First-principles data

Formula & Space group & Case & experimental value & Functional & Remark & Result \\
\hline
IrNiSi$_{2}$ & - & (010) slab, thickness ≈ 12 Å, indices referred to the ordered cell, Pt substituted for the outermost Ir & - & RPBE & - & theoretical E$_{gap}$ 0.00 eV \\
CoSi$_{2}$ & No. 166 & (111) biaxial strain, ε$_{∥}$ = -1% & - & LDA (VWN) & - & average DOS within approximately ±0.4 eV of the Fermi level 0.364 states/eV per atom \\
LiSbS$_{2}$(001) slab & No. 15 & 5.5 Å thick & - & DFT-PBEsol & - & electron affinity 4.06 eV \\
2H-SiC & No. 186 & neutral Li in an interstitial position ($\mathrm{Li_{i}}$), biaxial ε$_{∥}$ = -0.75% on (0001), 48 atoms/cell & - & DFT-r2SCAN & - & largest atomic shift in the host crystal 0.103 Å \\
D019 Fe$_{3}$Ga & No. 194 & Al substitutional on Ga ($\mathrm{Al_{Ga}}$), 1 out of 6 & - & DFT-PBEsol & - & average DOS within approximately ±0.4 eV of the Fermi level 0.786 states/eV per atom; electron spin polarization in an energy window around E$_{F}$ -10.84 %; M$_{tot}$ per cell 38.07 Bohr magnetons; largest atomic spin magnetic moment 2.144 Bohr magnetons \\
Al$_{5}$GaN$_{6}$(10-10) slab & No. 157 & 9.4 Å thick & - & HSE06@PBE & - & theoretical E$_{gap}$ 4.11 eV \\
Sc$_{3}$BIn & No. 166 & C substitutional on B ($\mathrm{C_{B}}$), 1 out of 7 & - & DFT-r2SCAN & doubtful: it includes the strain energy of another functional's geometry & ΔE$_{sub}$ -1.61 eV \\
1T-PtSe2 & P-3m1 & neutral Se vacancy, 27-atom cell & - & DFT-PBEsol & - & average DOS within approximately ±0.4 eV of the Fermi level 0.335 states/eV per atom \\
GeSi$_{2}$ & No. 156 & neutral Si vacancy defect ($\mathrm{Vac_{Si}}$) (site 8 of 8), 36-atom supercell, Ge-rich conditions & - & DFT-r2SCAN & doubtful: it includes the strain energy of another functional's geometry & formation energy E$_{f}$ 3.68 eV \\
CdMgZn$_{2}$S$_{2}$Se$_{2}$ & No. 3 & - & - & DFT-PBEsol & - & atomic volume 23.0 A^3/atom \\
TiW4 & C2/m & (100) surface, 19.2 Å film & - & EAM (force field) & - & surface energy σ 3.16 J m⁻² \\
HfSnS$_{4}$ & No. 74 & - & - & GLLB-SC & - & harmonic mean of the directional hole effective masses 0.464 m_e \\
Si2GeSn & P3m1 & neutral Si-on-Sn antisite, 36-atom cell & - & DFT-r2SCAN & - & average DOS within approximately ±0.4 eV of the Fermi level 0.043 states/eV per atom \\
PdPt$_{5}$Ge$_{3}$ & No. 38 & - & - & DFT-PBEsol & - & atomic volume 15.2 A^3/atom \\
Ce$_{3}$ZrO$_{8}$ & No. 221 & - & - & DFT-PBEsol & - & formation energy per atom -3.47 eV per atom \\
MoReS2Se2 & P21/m & sheet, 1 layer & - & PBE+D3(BJ) & - & energy of cleavage 0.58 J m⁻² \\
2H-MoTe2 & P63/mmc & sheet, 3 layers & - & rev-vdW-DF2 & - & energy of cleavage 0.37 J m⁻² \\
bismuthinite (Bi$_{2}$S$_{3}$) & No. 62 & - & electronic permittivity = 10.9 (orthorhombic) & DFT-r2SCAN & - & relative permittivity ε$_{r}$ (electronic contribution, averaged over directions) 10.95; long-wavelength index of refraction (isotropic average) 3.309 \\
WS$_{2}$ & No. 194 & freestanding sheet, 2L & WS2 (R3m): ionisation energy = 5.74 eV (film, 1 layer) & DFT (LDA) & - & valence band maximum below the vacuum level 5.52 eV \\
K$_{4}$AgAuP$_{2}$ & No. 12 & - & - & AM05 & doubtful & harmonic mean of the directional hole effective masses 1.684 m_e \\
KNa$_{2}$SbS$_{4}$(001) slab & No. 121 & 3.9 Å thick & - & DFT-PBEsol & - & nearest-neighbor distance averaged over all atoms 2.585 Å; film thickness t from the outermost nuclear positions 2.387 Å; minimum interatomic distance 2.362 Å \\
Pd$_{7}$Ga$_{3}$ & No. 12 & In substitutional on Pd ($\mathrm{In_{Pd}}$) (site 4 of 4), 7.14% In substitution & - & DFT-PBE & - & average DOS within approximately ±0.4 eV of the Fermi level 0.338 states/eV per atom \\
α-cristobalite SiO$_{2}$(001) slab & No. 92 & 10.6 Å thick & SiO2 (amorphous): electron affinity = 0.9 eV (300 K, approximate) & PBE+D3(BJ) & - & electron affinity 4.29 eV \\
TaSi$_{4}$C$_{5}$ & No. 156 & neutral Si vacancy defect ($\mathrm{Vac_{Si}}$) (site 1 of 4), 40-site supercell, all Δμ = 0 relative to the elemental phases & - & MACE-MPA-0 (machine-learned potential) & - & formation energy E$_{f}$ 6.27 eV \\